CsPbI3 (space group P4/mbm), -2% biaxial strain in the (001) plane / PBE / cell volume per atom: 49 Å^3/atom; vs expt.: unstrained CsPbI3 (Pnma): volume 47.46 Å³/atom (295 K, diffraction)
trigonal ordered In0.5Al0.5Sb (space group P3m1) / PET-OMAD-S (machine-learned potential) / minimum optical phonon frequency ω_min at the Γ point (imaginary modes negative): 39.45 cm^-1